* Al1 Cu1 Pt2 [P4/mmm], point defect Au_Cu, 1 out of 8: DFT-PBEsol density of states within about 0.4 eV of the Fermi level 0.212 states/eV per atom
* LiBaP [P-6m2], (11-20) surface, 13.1 Å film: WC surface energy 0.86 J/m²
* C1 Ge3 [R-3m], (11-20) facet, d_slab = 5.4 Å: DFT-r2SCAN mean distance to the nearest neighbour 2.021 Å, distance between the film's outermost nuclei 4.851 Å, shortest distance between two atoms 1.510 Å
* Sc3GaO6 [Cmc21], neutral Ga vacancy, 40-atom cell: DFT-HSE06 mean outward shift of the defect site's first shell of neighbours 0.086 Å, largest shift of a host atom 0.262 Å
* ordered PbSe0.25Te0.75 [P-1], point defect Bi_Pb (next to 1 Se and 5 Te), 1 out of 16: SevenNet-l3i5 (machine-learned potential) substitution energy 0.50 eV
* Ca4 Mg1 Te5 [R-3m]: rSCAN hole mass (harmonic mean over directions) 0.381 m_e
* MgSn4Te5 [C2/m], neutral Sn vacancy (site 1 of 2), 30-atom cell: r²SCAN+rVV10+SOC calculated widest gap near the Fermi level 0.377 eV, calculated gap between filled and empty levels 0.000 eV
* Nb3CrC4 [Pm-3m]: DFT-PBEsol volume 10.5 Å³ per atom
* Co1 Cu2 In6 Ni6 [R-3]: DFT-r2SCAN density 8.590 g/cm³, mean distance to the nearest neighbour 2.505 Å, lattice constant a 7.166 Å, lattice constant c 16.00 Å, mean distance from Cu to its 6 nearest neighbours 2.518 Å, mean distance from Co to its 6 nearest neighbours 2.463 Å
* RuTlTeO6 [P312], (11-20) surface, 10.5 Å film: DFT-PBEsol surface energy 0.48 J/m²
* Zr3Se4 [C2/m], (001) surface, 11.8 Å film: DFT (LDA) density of states within about 0.2 eV of the Fermi level 0.371 states/eV per atom
* Co1 Ni2 Pd1 [R3m], (11-20) facet, d_slab = 5.1 Å: DFT-r2SCAN density of states within about 0.2 eV of the Fermi level 0.816 states/eV per atom, spin polarisation near the Fermi level -68.36 %, largest spin moment on one atom 2.181 μB
* Cu2 O4 Y1 [I41/a], point defect Zr_Y, 1 out of 4: DFT-PBEsol substitution energy -0.38 eV
* Al1 In6 Sb7 [Imm2], neutral point defect Al_Sb (site 4 of 4), relative to the pure elements, supercell of 28 atoms: DFT-PBEsol (remark: doubtful) formation energy 1.89 eV
* SnSSe [R3m]: GW (G0W0 from PBEsol) calculated widest gap near the Fermi level 1.199 eV, calculated gap between filled and empty levels 1.199 eV; vs experimental value: SnSSe (alloy, P-3m1): band gap 1.59 eV (nanostructure, diffuse reflectance)
* Cd1 Mg3 S6 Zn2 [Cm], neutral point defect v_Mg (site 2 of 3), 36-atom supercell: DFT-HSE06 calculated widest gap near the Fermi level 2.686 eV, calculated gap between filled and empty levels 0.067 eV, net spin moment of the cell 2 μB, largest spin moment on one atom 0.363 μB
* auricupride (AuCu3), point defect In_Au, 1 out of 8: DFT (LDA) density of states within about 0.4 eV of the Fermi level 0.300 states/eV per atom
* ordered Ba0.5Sr0.5CuGe3 [Amm2]: BEEF-vdW density of states within about 0.4 eV of the Fermi level 0.280 states/eV per atom, energy of mixing from SrCuGe3 and BaCuGe3 in the I4mm structure 1.714 meV/atom
* S2 Sc3 Te2 [C2/m]: MS-PBEl density of states within about 0.2 eV of the Fermi level 0.299 states/eV per atom
* rock-salt YN, point defect Sr_Y, Sr doping level: 6.25%: DFT-r2SCAN lattice constant a 4.919 Å, mean distance from the doped site to its 6 nearest neighbours 2.568 Å, change in volume per atom 1.421 %
* Au1 In1 [P63/mmc], (10-10) facet, d_slab = 3.7 Å: DFT-r2SCAN (remark: doubtful) density of states within about 0.2 eV of the Fermi level 0.449 states/eV per atom
* Al1 Fe2 W1 [P4/mmm], point defect In_Al, 1 out of 8: PBEsol+SOC density of states within about 0.4 eV of the Fermi level 0.886 states/eV per atom, net spin moment of the cell 7.69 μB, largest spin moment on one atom 0.632 μB, largest orbital moment on one atom, in size 0.034 μB
* cubic BaZrO3, point defect Mg_Ba, 1 out of 8: DFT-HSE06 (remark: doubtful: it includes the strain energy of another functional's geometry) substitution energy 2.60 eV
* Co2 Ni1 Rb2 S4 [Fmmm], (1 1 0) facet, d_slab = 9.8 Å: r²SCAN+rVV10 ionization energy 3.66 eV
* Sc4Ta2B3C [P1]: PET-OMat-S (machine-learned potential) volume 16.0 Å³ per atom
* Nb1 S3 Se1 Sn1 [P3m1], point defect Sb_Sn (next to 6 S), 1 out of 6: HSE06+D3(BJ) (remark: doubtful: it includes the strain energy of another functional's geometry) substitution energy 1.49 eV
* Si3 Ti2 [Fmmm], point defect Sc_Ti (11-fold site), 1 out of 12: DFT-HSE06 density of states within about 0.4 eV of the Fermi level 0.273 states/eV per atom
* Au1 Nb2 Ru2 [P4/mbm]: DFT-r2SCAN density of states within about 0.4 eV of the Fermi level 0.609 states/eV per atom
* Al3 Pd7 [C2/m]: DFT-PBEsol bulk modulus 183 GPa
* Co1 In1 Sc2 [P4/mmm], (1 1 0) facet, d_slab = 6.7 Å: DFT-r2SCAN mean distance to the nearest neighbour 2.793 Å, distance between the film's outermost nuclei 4.790 Å, shortest distance between two atoms 2.584 Å
* Po1 Ti1 [P63/mmc], (11-20) facet, d_slab = 9.3 Å: DFT-PBEsol work function 3.77 eV
* TaWCr4 [F-43m], neutral Ta vacancy, 24-atom cell, from the pure elements: r²SCAN+rVV10 formation energy 4.17 eV